DFT results

In experiments on HfSiO4 (I41/amd), the thermal conductivity is 11 W/(m K) (polycrystal, 295 K) and the thermal conductivity is 13.3 W/(m K) (polycrystal, 97.6% dense, 303 K, laser flash and hot disk). HfSiO4 (P-421m) was studied in r²SCAN (remark: doubtful: two programs disagree under PBEsol), where its average κL at room temperature equals 5.758 W/m-K, its in-plane (⊥ c) lattice thermal conductivity at room temperature equals 5.824 W/m-K, its κL along the c axis at room temperature equals 5.625 W/m-K and its direction-averaged lattice contribution to the thermal conductivity at room temperature with every element isotopically pure equals 5.771 W/m-K.